Simulation summary

1. C14 Ta2Ni3Si, (21-30) facet: r2SCAN meta-GGA surface energy σ 2.8 J/m²
2. cubic barium difluoride: r2SCAN meta-GGA V/N 20 Å³ per atom [measured: volume 19.86 Å³/atom (diffraction)]
3. orthorhombic RbGd2CuS4 [Cmcm], temperature: 300: Boltzmann equation in PET-OMat, on a structure that the potential relaxed and DFT didn't (remark: without scattering by spins) κph,b (300 K, MLIP + BTE) 1.94 W/m·K, lattice thermal conductivity along the c axis at 300 K (BTE, MLIP) 1.95 W/m·K
4. tetragonal Ga2AlSb3 [I-4m2]: HSE06 hybrid DFT calculated bandgap energy 1.2 eV
5. monoclinic BaCu2Sn2 [C2/m]: r²SCAN+rVV10 rigidity modulus 31 GPa, elastic modulus (E) 76 GPa
6. orthorhombic Ru2Si [Pnma]: r2SCAN meta-GGA rigidity modulus 111 GPa, elastic modulus (E) 293 GPa
7. hexagonal MnNb3S6 [P6322]: r²SCAN, from the optical spectrum Drude plasma frequency 2.11 eV
8. hexagonal Sc2BiSe [P-6m2]: r2SCAN meta-GGA electrical resistivity of a square nanowire 8 nm wide at 300 K (r2SCAN) 59.1 μΩ cm
9. MgZnPtO4 [Imma]: r2SCAN meta-GGA max. principal κL (300 K, BTE, r2SCAN) 49.03 W/m·K
10. orthorhombic La(CN2)F [Cmcm]: the Bethe-Salpeter equation for an X-ray absorption spectrum (on r²SCAN's bands) BSE-calculated cross-section σ at the first peak of the fluorine K-edge NEXAFS spectrum 0.90 Mb
11. tetragonal silver mercuric iodide [P-42m]: r2SCAN meta-GGA electronic contribution to the dielectric constant 5.20
12. orthorhombic SrGa2Te4 [Cccm]: r2SCAN meta-GGA electronic contribution to the dielectric constant from r2SCAN 8.13
13. Cu2GaO2(BO3) ludwigite: r²SCAN+U magnetization M 0.0 Bohr magnetons per atom
14. Fe7PtN2 [P4/mmm]: r²SCAN, with independent particles imaginary part of the film's refractive index at 193 nm 2.17, index of refraction of the film at 193 nm 1.48
15. tetragonal Al2SbSe4 [P4/nnc]: Boltzmann equation in r²SCAN+rVV10 ratio of coherence conductivity κc to total lattice thermal conductivity κL at 300 K (BTE with the r2SCAN functional) 5.93 %, anisotropy factor κ_lat(max)/κ_lat(min) at T = 300 K from the BTE with the r2SCAN meta-GGA 2.00, r2SCAN BTE phonon thermal conductivity κph in the direction of poorest heat conduction at 300 K 2.17 W/m·K, average relative linewidth ⟨Γ/ω⟩ at 300 K from the r2SCAN phonon Boltzmann equation 1.31 %, average κL at 300 K (BTE, r2SCAN) 2.89 W/m·K
16. tetragonal barium molybdate(VI): r2SCAN meta-GGA lattice thermal conductivity along the a axis at 300 K from the Boltzmann transport equation with r2SCAN 2.76 W/m·K, BTE-calculated b-direction phonon thermal conductivity κph at 300 K in r2SCAN 2.76 W/m·K, κL,c(300 K) from DFT (r2SCAN) + phonon BTE 2.23 W/m·K, phonon mean-free-path at a normalised accumulated thermal conductivity of 0.5 at 300 K (Peierls–Boltzmann equation, r²SCAN) 15.6 nm, average lattice thermal conductivity κL at 300 K without isotope scattering (Boltzmann transport equation, r2SCAN) 2.60 W/m·K, four-phonon scattering fraction for heat-carrying modes at 300 K from the Boltzmann transport equation with r2SCAN 12.2 %